| Crystal | Space group | Theory | Result | measured |
|---|---|---|---|---|
| TlCrTe2 | P-3m1 | GGA-PBEsol | resistivity at 300 K (a) 120 μΩ cm; resistivity at 300 K (c) 320 μΩ cm | - |
| Ga3ZnTi2 | Cmmm | r²SCAN | resistivity at 300 K (a) 11 μΩ cm; resistivity at 300 K (b) 16 μΩ cm; resistivity at 300 K (c) 22 μΩ cm | - |
| Pd2CaAs2 | I4/mmm | r²SCAN | resistivity at 300 K (a) 39 μΩ cm; resistivity at 300 K (c) 16 μΩ cm | - |
| GaPdDy | Pnma | r²SCAN | resistivity at 300 K (a) 37 μΩ cm; resistivity at 300 K (b) 39 μΩ cm; resistivity at 300 K (c) 67 μΩ cm | - |
| KRh2As2 | I4/mmm | r²SCAN | resistivity at 300 K (a) 17 μΩ cm; resistivity at 300 K (c) 140 μΩ cm | - |
| Ni3Ge2 | Pmma | r²SCAN | resistivity at 300 K (a) 26 μΩ cm; resistivity at 300 K (b) 16 μΩ cm; resistivity at 300 K (c) 47 μΩ cm | - |
| HfGe2 (hafnium digermanide) | Cmcm | PBEsol + SOC | resistivity at 300 K (a) 23 μΩ cm; resistivity at 300 K (b) 64 μΩ cm; resistivity at 300 K (c) 25 μΩ cm | resistivity = 170 μΩ cm (polycrystal, 293 K, four-probe), resistivity = 58.7 μΩ cm |
| AlZn2Rh4Hf | P4/mmm | PBEsol + SOC | resistivity at 300 K (a) 8.9 μΩ cm; resistivity at 300 K (c) 7.6 μΩ cm | - |
| BaIr2P2 | I4/mmm | r²SCAN | resistivity at 300 K (a) 36 μΩ cm; resistivity at 300 K (c) 40 μΩ cm | - |
| CuLaSi | P63/mmc | r²SCAN | resistivity at 300 K (a) 37 μΩ cm; resistivity at 300 K (c) 140 μΩ cm | - |
| CsC8 (cesium graphite) | P6/mmm | r²SCAN | resistivity at 300 K (a) 8.6 μΩ cm; resistivity at 300 K (c) 250 μΩ cm | - |
| CuNiMg4La2 | Amm2 | r²SCAN | resistivity at 300 K (a) 49 μΩ cm; resistivity at 300 K (b) 30 μΩ cm; resistivity at 300 K (c) 71 μΩ cm | - |
| 211 MAX phase AlTi2C | - | r²SCAN | resistivity at 300 K (a) 8.4 μΩ cm; resistivity at 300 K (c) 33 μΩ cm | resistivity = 22.6 μΩ cm (298 K, electrical conductivity), resistivity = 23 μΩ cm (300 K) |
| CaNiGe | P4/nmm | r²SCAN | resistivity at 300 K (a) 28 μΩ cm; resistivity at 300 K (c) 68 μΩ cm | - |
| BaMg2Au2 | I4/mmm | PBEsol + SOC | resistivity at 300 K (a) 17 μΩ cm; resistivity at 300 K (c) 21 μΩ cm | - |
| Ta3B4 | Immm | r²SCAN | resistivity at 300 K (a) 7.9 μΩ cm; resistivity at 300 K (b) 10 μΩ cm; resistivity at 300 K (c) 12 μΩ cm | - |
| Nb3Te2 | I4/mmm | PBEsol + SOC | resistivity at 300 K (a) 21 μΩ cm; resistivity at 300 K (c) 190 μΩ cm | - |
| Ge5Te6 | R-3m | PBEsol + SOC | resistivity at 300 K (a) 55 μΩ cm; resistivity at 300 K (c) 76 μΩ cm | - |
| C14 Laves phase Re2Sc | - | r²SCAN | resistivity at 300 K (a) 45 μΩ cm; resistivity at 300 K (c) 28 μΩ cm | - |
| Sc2RhCuGa4 | Amm2 | r²SCAN | resistivity at 300 K (a) 41 μΩ cm; resistivity at 300 K (b) 19 μΩ cm; resistivity at 300 K (c) 36 μΩ cm | - |
| Zr3C | R-3m | r²SCAN | resistivity at 300 K (a) 62 μΩ cm; resistivity at 300 K (c) 52 μΩ cm | - |
| Al4Pt3IrLa2 | P-4m2 | r²SCAN | resistivity at 300 K (a) 42 μΩ cm; resistivity at 300 K (c) 92 μΩ cm | - |
| Y3Si5 | Fdd2 | r²SCAN | resistivity at 300 K (a) 93 μΩ cm; resistivity at 300 K (b) 52 μΩ cm; resistivity at 300 K (c) 110 μΩ cm | - |
| SnGa7Ba2 | P-4m2 | PBEsol + SOC | resistivity at 300 K (a) 14 μΩ cm; resistivity at 300 K (c) 71 μΩ cm | - |